Crystal & Space group & System & Functional & Remark & top zone-centre optical mode [1/cm] & experimental value \\
\hline
α-PbO2-type GeO2 & - & +3% [010]/[100] shear strain & r2SCAN & without LO-TO splitting & 825 & unstrained GeO2 (rutile, P42/mnm): highest zone-centre phonon = 870 cm⁻¹ (B2g Raman) \\
tetragonal Au4Ti & I4/m, No. 87 & - & PET-OMat-S (machine-learned potential) & without LO-TO splitting & 188 & - \\
tetragonal zircon BiO4V & I41/amd, No. 141 & +2.25% (001) biaxial strain & HISS & without LO-TO splitting & 920 & unstrained BiO4V (I41/amd): highest zone-centre phonon = 858 cm⁻¹ (Raman) \\
orthorhombic HgO4S & Pmn21, No. 31 & - & PBEsol & without LO-TO splitting & 1082 & - \\
orthorhombic Se5Zr & Cmcm, No. 63 & uniaxial strain ε = -1.6% along [001] & r2SCAN+D3(BJ) & without LO-TO splitting & 308 & - \\
rhombohedral ordered Sc0.2In0.6Ga0.2N & R3m, No. 160 & -2.25% (0001) biaxial strain & PET-MAD-S 1.6+D3(BJ) (machine-learned potential) & without LO-TO splitting & 708 & - \\
monoclinic Bi2O7Si2 & C2/m, No. 12 & pressure: 12 GPa & PBEsol & without LO-TO splitting & 985 & - \\
tetragonal CuMo2NiTi8 & I4/mmm, No. 139 & - & PET-OMat-S (machine-learned potential) & without LO-TO splitting & 245 & - \\
orthorhombic AlHg2 & Cmmm, No. 65 & - & PBEsol & without LO-TO splitting & 168 & - \\
trigonal Hf2Se6Sn & P-3m1, No. 164 & - & PET-MAD-S 1.6+D3(BJ) (machine-learned potential) & without LO-TO splitting & 267 & - \\
MnFe2Ni & P4/mmm & at 2.5 GPa & PBEsol & doubtful; without LO-TO splitting & 281 & - \\
PdSe2I6 & P-1 & at 4 GPa & PET-MAD-S 1.6+D3(BJ) (machine-learned potential) & without LO-TO splitting & 245 & - \\
monoclinic C4CaN4PbS4 & C2, No. 5 & - & r2SCAN & without LO-TO splitting & 2085 & - \\
LiNbO3-type O3SnZn & - & - & r2SCAN & without LO-TO splitting & 701 & - \\
NaSc2BiO6 & R3 & at 4 GPa & SevenNet-0 (machine-learned potential) & without LO-TO splitting & 628 & - \\
hcp Co & P63/mmc & +1.5% shear strain between [1-100] and [0001] & LDA & without LO-TO splitting & 278 & - \\
monoclinic ordered AlP0.4As0.6 & C2, No. 5 & - & PBEsol & without LO-TO splitting & 419 & - \\
tetragonal LaRh2TiZn & I-4m2, No. 119 & - & r2SCAN & without LO-TO splitting & 252 & - \\
Cs2Cd2SSe2 & C2/m & - & r2SCAN & without LO-TO splitting & 334 & - \\
rhombohedral As2In5NP2 & R3m, No. 160 & pressure: 2 GPa & PBEsol & without LO-TO splitting & 506 & - \\
monoclinic SiAs & C2/m & at 6 GPa & HSE06+D3(BJ) & without LO-TO splitting & 564 & - \\
orthorhombic ordered W0.5Mo0.5Ru2Cu & Amm2, No. 38 & - & PET-OMAD-S (machine-learned potential) & without LO-TO splitting & 248 & - \\
tetragonal BeCd2STe2 & I-4m2, No. 119 & - & PET-OMAD-S (machine-learned potential) & without LO-TO splitting & 455 & - \\
tetragonal CuPtW & P4/nmm, No. 129 & - & HSE06 & without LO-TO splitting & 228 & - \\